Computed values

formula, space group, method, computed Eg [eV], measured
Au5Cd, C2/m, DFT (r2SCAN), 0.00, -
Cs2TlGaF6, Fm-3m, hybrid DFT (HSE06), 6.16, -
AsPO4, "Cc, No. 9", hybrid DFT (HSE06), 5.64, -
LaSCl, "P4/nmm, No. 129", hybrid DFT (HSE06), 3.75, -
Ca4LaO(BO3)3, Cm, DD-r2SCANH with spin-orbit coupling, 7.79, -
CaAlTaO5, C2/c, GW (G₀W₀@r2SCAN), 6.37, -
NiAs-type NbS, -, DFT (r2SCAN), 0.00, -
Tl3VO4, "I-43m, No. 217", hybrid DFT (HSE06), 3.13, -
Li3ClF6, "Cm, No. 8", DD-RSH-CAM, 9.70, -
KBa3S3Cl, "R3m, No. 160", hybrid DFT (HSE06), 2.84, -
Ca3In2N4, "C2/c, No. 15", DD-RSH-CAM with spin-orbit coupling, 2.08, -
Li3SbS4, "Pmn21, No. 31", GW (G₀W₀@r2SCAN), 4.23, -
LaPO4, I41/amd, DFT (r2SCAN), 5.49, LaPO4 (P21/c): optical gap 8.0 eV (host exciton creation energy near 10 K)
K2Pt3Te4, "Fmmm, No. 69", r2SCAN+rVV10, 0.65, -
KNaBiSbSe4, "C2, No. 5", hybrid DFT (HSE06), 1.48, -
NaInTi2O6, "Pmc21, No. 26", hybrid DFT (HSE06), 4.45, -